{"formula": "CrNb₂CN₂", "sg": "Immm, No. 71", "case": "biaxial ε∥ = -3%, (010) plane", "xc": "HSE06 hybrid DFT", "volume [A^3/atom]": 9.7}
{"formula": "SnGeSiO₆", "sg": "P312, No. 149", "xc": "rigid-ion Morse (force field)", "volume [A^3/atom]": 9.9}
{"formula": "B₂Si₃GeP₂", "sg": "C2, No. 5", "xc": "r2SCAN meta-GGA", "volume [A^3/atom]": 15.6}
{"formula": "TiSHI", "sg": "R3m, No. 160", "xc": "rVV10", "volume [A^3/atom]": 18.0}
{"formula": "CaOs₂Al₃", "sg": "P4/mmm, No. 123", "xc": "DFT (PBEsol)", "volume [A^3/atom]": 16.3}
{"formula": "Au₅In", "sg": "P4/mmm, No. 123", "xc": "PET-OMAD-S (machine-learned potential)", "volume [A^3/atom]": 17.8}
{"formula": "GaAl₅P₆", "sg": "Pmm2, No. 25", "xc": "GFN1-xTB (tight binding)", "volume [A^3/atom]": 21.6}
{"formula": "H₂Pb₂SOI₂", "sg": "Cm, No. 8", "xc": "rVV10", "volume [A^3/atom]": 25.2}
{"formula": "NiPt₃Al₈", "sg": "Pm3̄m, No. 221", "xc": "BEEF-vdW", "volume [A^3/atom]": 17.1}
{"formula": "Cu2AuBiSe4", "sg": "I-42m", "xc": "BEEF-vdW", "volume [A^3/atom]": 26.3}
{"formula": "Al₃BAs₄", "sg": "R3m, No. 160", "xc": "DFT (PBEsol)", "volume [A^3/atom]": 20.6}
{"formula": "wurtzite InSb", "sg": "P63mc", "xc": "HSE06 hybrid DFT", "volume [A^3/atom]": 35.1, "measured": "InSb (F-43m): volume = 33.85 Å³/atom (diffraction)"}
{"formula": "Ba2ZnO2Br2", "sg": "C2/m", "xc": "HSE06 hybrid DFT", "volume [A^3/atom]": 25.3}
{"formula": "ZnAgAsO4", "sg": "Cmcm", "xc": "MACE-MPA-0+D3(BJ) (machine-learned potential)", "volume [A^3/atom]": 12.5}
{"formula": "YTi₂InC", "sg": "P4/mmm, No. 123", "xc": "r2SCAN meta-GGA", "volume [A^3/atom]": 17.9}
{"formula": "FeIr₄", "sg": "I4/m, No. 87", "xc": "BLYP", "remark": "not the ground state", "volume [A^3/atom]": 14.8}